First-principles data

compound	symmetry	case	observed	method	remark	result
inverse Heusler Mn2CoGa(110)	#216	film 4.0 angstroms in thickness	-	r²SCAN	-	vacuum work function 4.09 eV
SnWMoS6	#8	two-dimensional (2D) nanosheet, 1 monolayer	-	rev-vdW-DF2	-	ionization potential 5.75 eV
Co2Pt3Cu(101)	#123	film 5.2 angstroms in thickness	-	AM05	-	vacuum work function 5.01 eV
RuCo3CuAl3	#99	v_Al (q = 0) (next to 5 Al, 5 Co and 4 Ru), 32-atom cell, chemical potentials of the pure elements	-	r2SCAN+rVV10	doubtful: it includes the strain energy of another functional's geometry	energy of formation 4.03 eV
Ni3AgSn2Sb	#8	-	-	HSE06	-	mean density of states in a window of roughly ±0.2 eV centred on EF 0.304 states/eV per atom
Pt5In	C2/m	-	-	HSEsol	-	mean density of states in a window of roughly ±0.2 eV centred on EF 0.691 states/eV per atom
Ti4NbAl11	#99	v_Ti (q = 0) (site 4 of 4), 64-atom cell, chemical potentials of the pure elements	-	PET-MAD-S 1.6 (machine-learned potential)	-	energy of formation 1.49 eV
ilmenite-type LiNbO3	R-3	Fe substituting for Li, 1 in 8	-	mBEEF	doubtful: it includes the strain energy of another functional's geometry	substitution energy 3.79 eV
LaCuO3(010)	#57	film 12.6 angstroms in thickness	-	r2SCAN+D3(BJ)	-	ionization potential 4.85 eV
manganese(II) fluorosulfate (MnS2O6F2)	#147	Mn_S (q = 0), supercell of 33 atoms	-	HSE06	-	calculated maximum bandgap in the neighbourhood of the Fermi energy 1.467 eV; calculated energy of the lowest unoccupied state relative to the highest occupied state 0.667 eV; total magnetic moment per cell 16 μB; largest single-site spin moment (m_max) 4.427 μB
Fe3Pt2Ni5	#123	-	-	r²SCAN	-	stiffness matrix element C13 197.1 GPa; stiffness matrix element C33 238.2 GPa; stiffness matrix element C44 100.8 GPa; largest single-site spin moment (m_max) 3.140 μB; Hill-averaged Poisson ratio 0.372; longitudinal acoustic velocity (polycrystalline average) 4.944 km/s
BaSrLa2CoTe2O12	#146	-	-	MACE-MPA-0 (machine-learned potential)	-	transverse acoustic velocity vT in polycrystalline form 2.576 km/s; Debye temperature from elastic wave velocities 357.1 K
Sc5HfZn6	-	(010) film, about 14 Å thick ({110} on the underlying cubic axes), with Zr for the outermost Sc	-	HSE06	-	vacuum work function 4.16 eV
Sn4AsTe7	#164	Br_Te (site 4 of 4), on 1 of 21 sublattice sites	-	GGA-PBEsol	doubtful: it includes the strain energy of another functional's geometry	substitution energy -0.64 eV
GeSi2O6(001)	#15	film 9.0 angstroms in thickness	-	HSE06	-	ionization potential 9.40 eV
Ba2H3I(11-20)	#164	film 6.7 angstroms in thickness	-	WC	-	CBM depth below vacuum 1.34 eV
RuCu3Al8	#221	Zn_Cu, on 1 of 6 sublattice sites	-	HSEsol	-	mean density of states in a window of roughly ±0.4 eV centred on EF 0.334 states/eV per atom
K2NaInBr4	#10	Pb_Na, on 1 of 4 sublattice sites	-	DD-r2SCANH	-	calculated energy of the lowest unoccupied state relative to the highest occupied state 2.685 eV; total magnetic moment per cell 1 μB; largest single-site spin moment (m_max) 0.424 μB
SrLaAgS2Te	Cmcm	Bi substituting for Te, 16.7% Bi	-	r²SCAN	-	unit-cell parameter a 4.190 Å; unit-cell parameter b 14.60 Å; c 11.64 Å; ⟨dNN⟩ (dopant site, 2-fold coordination) 2.771 Å; volumetric strain based on volume per atom 0.769 %
CaPtAuAl2(100)	#129	film 4.3 angstroms in thickness	-	r2SCAN+SOC	doubtful	mean density of states in a window of roughly ±0.2 eV centred on EF 0.409 states/eV per atom
Pt3PdNi2Si6	#25	-	-	GGA-PBEsol	-	cell volume per atom 13.3 A^3/atom
ZnAl2Se4	I-42m	(101) surface, 14.6 Å film	ZnAl2Se4 (I-4): band gap = 3.52 eV (at 13 K, by optical spectroscopy, on a single crystal)	sX-LDA	-	calculated band gap 2.58 eV
Ti4WIn3	P4/mmm	neutral W-on-In antisite (13-fold site), 32-atom cell	-	GGA-PBEsol	-	mean density of states in a window of roughly ±0.4 eV centred on EF 0.771 states/eV per atom
L12 Fe3Ga(311)	#221	film 4.3 angstroms in thickness	-	r2SCAN+rVV10	-	magnetic moment per atom 2.04 μB/atom
Sc5Se4	#87	v_Se (q = 0), Sc-rich environment, 27 atoms per supercell	-	HSE06	doubtful: it includes the strain energy of another functional's geometry	energy of formation 1.37 eV
MgCu2SnSe4(010)	#31	film 14.0 angstroms in thickness	-	GGA-PBEsol	-	vacuum work function 5.07 eV
BaZn2Al5(100)	#71	film 8.5 angstroms in thickness	-	GAM	-	mean density of states in a window of roughly ±0.2 eV centred on EF 0.356 states/eV per atom
Mg2Sc3Pd3	#193	Lu_Sc, on 1 of 12 sublattice sites	-	HISS	-	mean density of states in a window of roughly ±0.4 eV centred on EF 0.584 states/eV per atom
Sb6S4Te5	#8	two-dimensional (2D) nanosheet, 1 monolayer	-	rVV10	doubtful	CBM depth below vacuum 4.61 eV
MgAl2Se2Te2	#5	-	-	HSE06	-	Hill shear modulus 18.54 GPa; VRH Young's modulus 47.20 GPa; Hill-averaged Poisson ratio 0.273; longitudinal acoustic velocity (polycrystalline average) 3.849 km/s; transverse acoustic velocity vT in polycrystalline form 2.150 km/s; Debye temperature from elastic wave velocities 231.8 K
ScCoCuIn(110)	#216	film 8.8 angstroms in thickness	-	N12	doubtful: it includes the strain energy of another functional's geometry	surface energy γ 1.45 J m⁻²
ferroelectric orthorhombic zirconium(IV) oxide	-	Re_Zr, on 1 of 8 sublattice sites	-	GGA-PBEsol	-	calculated energy of the lowest unoccupied state relative to the highest occupied state 0.787 eV